| formula | symmetry | functional | remark | result | measured |
|---|---|---|---|---|---|
| ZrNbMn2 | P4/mmm | GGA-PBEsol | - | elastic modulus C12 108.2 GPa; elastic modulus C13 111.5 GPa; elastic modulus C33 361.6 GPa; elastic modulus C44 51.53 GPa; highest spin moment of any atom 0.288 Bohr magnetons; Poisson's ratio from the Hill-averaged bulk and shear moduli 0.332 | - |
| FeNbPt2 | P4/mmm | GGA-PBEsol | - | elastic modulus C12 209.3 GPa; elastic modulus C13 180.1 GPa; elastic modulus C33 435.5 GPa; elastic modulus C44 167.3 GPa; highest spin moment of any atom 1.383 Bohr magnetons; Poisson's ratio from the Hill-averaged bulk and shear moduli 0.263 | - |
| Co2MnPt | P4/mmm | GGA-PBEsol | - | elastic modulus C12 186.4 GPa; elastic modulus C13 144.0 GPa; elastic modulus C33 247.8 GPa; elastic modulus C44 195.7 GPa; highest spin moment of any atom 2.604 Bohr magnetons; Poisson's ratio from the Hill-averaged bulk and shear moduli 0.228 | - |
| MgFeO2 | P4/mmm | GGA-PBEsol | - | elastic modulus C12 117.0 GPa; elastic modulus C13 126.4 GPa; elastic modulus C33 243.5 GPa; elastic modulus C44 97.45 GPa; highest spin moment of any atom 3.485 Bohr magnetons; Poisson's ratio from the Hill-averaged bulk and shear moduli 0.293 | - |
| LiMgPdSn-type CoCrFeGa | - | GGA-PBEsol | doubtful | elastic modulus C12 160.2 GPa; elastic modulus C44 145.0 GPa; highest spin moment of any atom 2.480 Bohr magnetons; Poisson's ratio from the Hill-averaged bulk and shear moduli 0.293; longitudinal wave velocity of the polycrystalline aggregate 6.067 km s⁻¹; transverse wave speed cT in a polycrystalline solid 3.284 km s⁻¹ | - |
| FeInMn2 | F-43m | GGA-PBEsol | not the ground state | elastic modulus C12 158.8 GPa; elastic modulus C44 65.40 GPa; highest spin moment of any atom 2.964 Bohr magnetons; Poisson's ratio from the Hill-averaged bulk and shear moduli 0.437 | - |
| Co2FeAl | P4/mmm | GGA-PBEsol | - | elastic modulus C12 79.57 GPa; elastic modulus C13 165.3 GPa; elastic modulus C33 276.4 GPa; elastic modulus C44 160.4 GPa; highest spin moment of any atom 2.723 Bohr magnetons; Poisson's ratio from the Hill-averaged bulk and shear moduli 0.277 | CoFe0.5Al0.5 (Pm-3m): ordered moment = 2.68 μB (film, 10 nm, for Fe, 300 K, XMCD sum rules) |
| FeMn2Pt | P4/mmm | GGA-PBEsol | doubtful | elastic modulus C12 175.4 GPa; elastic modulus C13 127.7 GPa; elastic modulus C33 351.2 GPa; elastic modulus C44 201.4 GPa; highest spin moment of any atom 1.914 Bohr magnetons; Poisson's ratio from the Hill-averaged bulk and shear moduli 0.204 | - |
| FeIrRhW | I-4m2 | GGA-PBEsol | - | elastic modulus C12 228.6 GPa; elastic modulus C13 227.3 GPa; elastic modulus C33 504.8 GPa; elastic modulus C44 192.9 GPa; highest spin moment of any atom 2.296 Bohr magnetons; Poisson's ratio from the Hill-averaged bulk and shear moduli 0.274 | - |
| CoFe2Sn | F-43m | GGA-PBEsol | - | elastic modulus C12 163.7 GPa; elastic modulus C44 111.4 GPa; highest spin moment of any atom 2.727 Bohr magnetons; Poisson's ratio from the Hill-averaged bulk and shear moduli 0.335; longitudinal wave velocity of the polycrystalline aggregate 5.435 km s⁻¹; transverse wave speed cT in a polycrystalline solid 2.707 km s⁻¹ | - |
| GeInMn2 | P4/mmm | r²SCAN | doubtful: it relaxed to a cell whose proportions differ from the given one's by over 8% | elastic modulus C12 31.03 GPa; elastic modulus C13 30.99 GPa; elastic modulus C33 105.2 GPa; elastic modulus C44 3.08 GPa; highest spin moment of any atom 3.895 Bohr magnetons; Poisson's ratio from the Hill-averaged bulk and shear moduli 0.394 | - |
| AgCoGaZn | F-43m | GGA-PBEsol | - | elastic modulus C12 142.5 GPa; elastic modulus C44 68.30 GPa; highest spin moment of any atom 0.506 Bohr magnetons; Poisson's ratio from the Hill-averaged bulk and shear moduli 0.420 | - |
| CdCoNiPb | F-43m | GGA-PBEsol | - | elastic modulus C12 94.93 GPa; elastic modulus C44 54.93 GPa; highest spin moment of any atom 0.922 Bohr magnetons; Poisson's ratio from the Hill-averaged bulk and shear moduli 0.352; longitudinal wave velocity of the polycrystalline aggregate 3.617 km s⁻¹; transverse wave speed cT in a polycrystalline solid 1.728 km s⁻¹ | - |
| CrFeTa2 | P4/mmm | GGA-PBEsol | - | elastic modulus C12 169.1 GPa; elastic modulus C13 148.6 GPa; elastic modulus C33 438.1 GPa; elastic modulus C44 64.40 GPa; highest spin moment of any atom 0.440 Bohr magnetons; Poisson's ratio from the Hill-averaged bulk and shear moduli 0.341 | - |
| inverse Heusler CoGeTi2 | - | GGA-PBEsol | - | elastic modulus C12 129.7 GPa; elastic modulus C44 60.21 GPa; highest spin moment of any atom 1.436 Bohr magnetons; Poisson's ratio from the Hill-averaged bulk and shear moduli 0.349; longitudinal wave velocity of the polycrystalline aggregate 5.789 km s⁻¹; transverse wave speed cT in a polycrystalline solid 2.789 km s⁻¹ | - |
| TiIrCoAl | F-43m | GGA-PBEsol | - | elastic modulus C12 177.6 GPa; elastic modulus C44 128.5 GPa; highest spin moment of any atom 0.929 Bohr magnetons; Poisson's ratio from the Hill-averaged bulk and shear moduli 0.308; longitudinal wave velocity of the polycrystalline aggregate 5.816 km s⁻¹; transverse wave speed cT in a polycrystalline solid 3.060 km s⁻¹ | - |